HSE06@PBE predicts that MgZrF6 in Fm-3m (at 20 GPa) has a calculated E$_{gap}$ of 10.1 eV.
DFT-LDA predicts that trigonal ordered Al$_{0.5}$Ga$_{0.5}$N in #156 ([1-100] axis strained uniaxially by -1%) has a calculated E$_{gap}$ of 3.1 eV.
HSE03 predicts that Sn2HfTiO6 in Amm2 has a calculated E$_{gap}$ of 2.8 eV.
HSE03 gives tetragonal InPS$_4$ in #82 a calculated E$_{gap}$ of 3.2 eV. As measured, it has a band gap of 3.44 eV.
r2SCAN meta-GGA predicts that orthorhombic Sr$_2$Si in #62 (biaxial ε$_∥$ = +1.5%, (010) plane) has a calculated E$_{gap}$ of 0.6 eV.
DFT-LDA predicts that trigonal GaAl$_2$As$_3$ in #156 has a calculated E$_{gap}$ of 1.1 eV.
RPBE predicts that trigonal AlBN$_2$ in #156 has a calculated E$_{gap}$ of 4.3 eV.
SCAN predicts that Al4PSb3 in Pmm2 has a calculated E$_{gap}$ of 0.9 eV.